DFT results

r²SCAN+D3(BJ) run on Sb₄S₃Se₃ (P2/m), 2D form, 3 layers finished: orientationally averaged effective hole mass (harmonic average) = 1.192 mₑ
DFT-PBEsol run on spinel nickel germanate finished: volume = 9.9 Å³ per atom
r²SCAN+D3(BJ)-ATM run on Cu₅Ag₃ (I4/mmm) (remark: doubtful: the cell and its end members may not have kept one structure) finished: alloy formation energy referenced to the Fm-3m phases of silver and copper = 143.3 meV/atom
DFT-PBE run on Si₃C (P-4m2) finished: average DOS within approximately ±0.4 eV of the Fermi level = 0.123 states/eV per atom
DFT-r2SCAN run on (10-10) B4 magnesium oxide surface, 14.3 Å film finished: average nearest-neighbour interatomic distance = 1.936 Å, height difference between the highest and lowest nuclei in the film = 12.20 Å, minimum interatomic distance = 1.879 Å
rev-vdW-DF2 run on tungsten disulfide (WS₂) (P6₃/mmc), 2D form, 4 layers finished: electron affinity = 4.29 eV [measured: WS2 (R3m): electron affinity = 3.62 eV (film, 1 layer, inverse photoemission with UPS)]
PBE+D3(BJ) run on SnPtSe₄ (C2/m), 2D form, 1 layer finished: electron affinity = 4.62 eV
MACE-MPA-0 (machine-learned potential) run on (110) half-Heusler LuPtBi surface (F-43m), 4.7 Å film finished: surface energy per unit area = 0.84 J m-2
DFT-PBEsol run on GeSi₃O₈ (P2/m), neutral V_{O} defect (site 3 of 4), 48-atom cell finished: average outward breathing displacement of the defect's nearest neighbours = -0.031 Å, maximum host-atom displacement Δr_max = 0.065 Å
vdW-DF-C09 run on (10-10) ReRu surface (R-3m), 5.5 Å film finished: average DOS within approximately ±0.2 eV of the Fermi level = 1.178 states/eV per atom
r²SCAN+rVV10 run on NbSe2 (P63/mmc), sheet, 1 layer finished: electron work function = 5.73 eV [measured: NbSe2 (P63/mmc): work function = 5.9 eV]
DFT (LDA) run on HfVS₄ (P2/m) finished: average DOS within approximately ±0.2 eV of the Fermi level = 0.584 states/eV per atom, spin polarisation near the Fermi level = 53.21 %, largest local spin magnetic moment μ_spin = 0.798 μB